Calculated properties

tetragonal HfSc2Zn3 (P4/mmm) was studied in HSEsol, where its DOS near EF (about ±0.2 eV) equals 0.517 states/eV per atom.
SrYMg4Pd2 (Amm2) was studied in MACE-MPA-0 (machine-learned potential) (remark: without LO-TO splitting), where its highest phonon wavenumber at q = 0 (without LO–TO splitting) equals 228 cm^-1.
tetragonal Hf4Ru3Zn (P4/mmm) (same cell size and shape as Hf4Fe3Zn) was studied in SevenNet-l3i5 (machine-learned potential), where its Hill-averaged shear modulus GH equals 47.64 GPa, its Hill Young's modulus EH equals 133.2 GPa, its second-order elastic constant C11 equals 280.0 GPa, its second-order elastic constant C12 equals 193.6 GPa, its second-order elastic constant C13 equals 190.8 GPa and its second-order elastic constant C33 equals 260.1 GPa.
Within MACE-MPA-0 (machine-learned potential), SrMg2Sb2O8 (P-3) is found to have a volume of 17.9 A^3/atom.
Within r2SCAN+rVV10, PbO (F-43m) is found to have a heat of formation of -1.00 eV per atom. Experimentally, PbO (litharge (red), P4/nmm) has a formation enthalpy of -219.8 kJ/mol (298.15 K).
hexagonal Hf3PdSb2Zr3 (P-62m) was studied in PET-OMat-S (machine-learned potential), where its heat of formation equals -0.57 eV per atom.
Ga7As6Sb (R3m) was studied in r2SCAN, where its mass density equals 5.317 g/cc, its mean nearest-neighbor separation equals 2.464 Å, its unit-cell parameter a equals 4.058 Å, its cell length c equals 69.61 Å and its average distance from the As site to its 4 nearest neighbors equals 2.471 Å.
tetragonal HfIr5Sn4 (P4/mmm) was studied in r2SCAN, where its heat of formation equals -0.15 eV per atom.
tetragonal O5PV (P4/nmm) (relaxed from P4/nmm) was studied in LAK, where its volume equals 11.5 A^3/atom. Experiment gives O5PV (Pnma) a volume of 11.87 Å³/atom (diffraction).
Within HSE06, tetragonal Co4NiPt2Rh (P4/mmm) (remark: doubtful: it includes the strain energy of another functional's geometry) is found to have a heat of formation of -0.28 eV per atom.
orthorhombic Hf3NbO8 (Cmmm) (-2% uniaxial strain parallel to [001]) was studied in r2SCAN+D3(BJ)-ATM (remark: doubtful: a missing or small moment may come from starting with too little spin, or none), where its DOS near EF (about ±0.4 eV) equals 0.407 states/eV per atom.
Ta5MoSi4 (P4/m) was studied in PBEsol, where its heat of formation equals -0.57 eV per atom.
rhombohedral CuPd6 (R-3) was studied in PET-MAD-S 1.6 (machine-learned potential), where its Hill-averaged shear modulus GH equals 43.46 GPa, its Hill Young's modulus EH equals 120.1 GPa, its second-order elastic constant C11 equals 245.4 GPa, its second-order elastic constant C12 equals 140.2 GPa, its second-order elastic constant C13 equals 124.0 GPa and its second-order elastic constant C33 equals 259.1 GPa.
hexagonal Co7Ti (P-6m2) ((0001) in-plane biaxial strain of +1.5%, no out-of-plane cell relaxation) was studied in SevenNet-0 (machine-learned potential), where its strain energy per atom equals 6.027 meV per atom and its direction-averaged in-plane stress σip (positive for tension) equals 5.504 GPa.
orthorhombic Hg2MgSe4Zn (Aem2) was studied in r2SCAN, where its ΔE relative to the I-4 configuration equals -0.721 meV per atom.
orthorhombic Ce2Cl5O2 (Cmmm) (biaxially strained by -1.5% in the (010) plane) was studied in HSE06, where its theoretical VBM–CBM gap equals 0.00 eV.